{"compound": "Rh2AgSn4", "space_group": "R-3m", "system": "(10-11) surface, 7.3 Å film", "method": "TM", "remark": "doubtful: it includes the strain energy of another functional's geometry", "surface energy [J/m^2]": 1.02}
{"compound": "rhombohedral PbLiNaGeCl6", "space_group": "R3, No. 146", "method": "r2SCANh", "theoretical band gap Eg [eV]": 4.25}
{"compound": "rhombohedral Pd2Te3 (11-20) surface", "space_group": "R-3m, No. 166", "system": "4.0 Å thick layer", "method": "optB88-vdW", "remark": "doubtful: it includes the strain energy of another functional's geometry", "surface energy [J/m^2]": 0.55}
{"compound": "Bi2PdLa", "system": "(101) film, thickness ≈ 8 Å, indices referred to the ordered cell, Sb substituted for the outermost Bi", "method": "hybrid DFT (HSE06)", "work function [eV]": 4.32}
{"compound": "CoWP2", "space_group": "P63/mmc", "system": "(11-20) surface, 8.2 Å film", "method": "HSEsol", "density of states within about 0.2 eV of the Fermi energy [states/eV per atom]": 0.411}
{"compound": "AgCuHgSiS4", "space_group": "I-4", "method": "r2SCAN+D3(BJ)-ATM", "electron band mass [m0]": 0.17}
{"compound": "rhombohedral LaCaAsSe (11-20) surface", "space_group": "R3m, No. 160", "system": "12.8 Å thick layer", "method": "DFT (PBEsol)", "CBM depth below vacuum [eV]": 3.22}
{"compound": "ScIr2Ga4", "space_group": "R-3m", "system": "(0001) surface, 13.8 Å film", "method": "vdW-DF-cx", "work function [eV]": 4.13}
{"compound": "AgAl7", "space_group": "R-3m", "system": "In substituting for Al (site 1 of 4), 1 in 28", "method": "DFT (LDA)", "density of states within about 0.4 eV of the Fermi energy [states/eV per atom]": 0.357}
{"compound": "monoclinic Bi4S5Se (010) surface", "space_group": "C2/m, No. 12", "system": "6.1 Å thick layer", "method": "hybrid DFT (HSE06)", "CBM depth below vacuum [eV]": 4.40}
{"compound": "Y2VIr3", "space_group": "R-3m", "system": "Mo substituting for V, 1 in 4", "method": "PET-OMAD-S (machine-learned potential)", "substitution energy E_sub [eV]": 0.53}
{"compound": "monoclinic Al3As2Sb", "space_group": "Pm, No. 6", "system": "neutral vacancy on the As sublattice (V(As)) (site 3 of 4), 48-atom simulation cell, with respect to the elemental phases", "method": "DFT (r2SCAN)", "formation energy [eV]": 4.48}
{"compound": "SrRu2O6", "space_group": "P-31m", "system": "C substituting for O, 5.56% C", "method": "hybrid DFT (HSE06)", "remark": "doubtful: a hybrid seldom loses a moment, so this one has probably kept a false state from its start", "theoretical maximum bandgap in the neighbourhood of the Fermi energy [eV]": 0.708, "theoretical E_LUMO − E_HOMO [eV]": 0.708, "total spin magnetic moment of the cell [μ_B]": 0.000, "maximum atom-resolved spin moment [μ_B]": 2.051, "experiment": "undoped SrRu2O6 (P-31m): band gap 0.4 eV (single crystal, 10 K, Ru L3 RIXS)"}
{"compound": "Cu2P", "space_group": "Fm-3m", "system": "(111) surface, 6.2 Å film", "method": "hybrid DFT (HSE06)", "density of states within about 0.2 eV of the Fermi energy [states/eV per atom]": 0.646}
{"compound": "rhombohedral HfLaP2", "space_group": "R-3m, No. 166", "system": "neutral antisite Hf on the La sublattice (Hf(La)), 28-atom simulation cell, with respect to the elemental phases", "method": "MS-PBEl", "remark": "doubtful: it includes the strain energy of another functional's geometry", "formation energy [eV]": 1.79}
{"compound": "tetragonal GaNi2Sc3 (110) surface", "space_group": "P4/mmm, No. 123", "system": "4.5 Å thick layer", "method": "BEEF-vdW", "remark": "doubtful", "density of states within about 0.2 eV of the Fermi energy [states/eV per atom]": 0.946}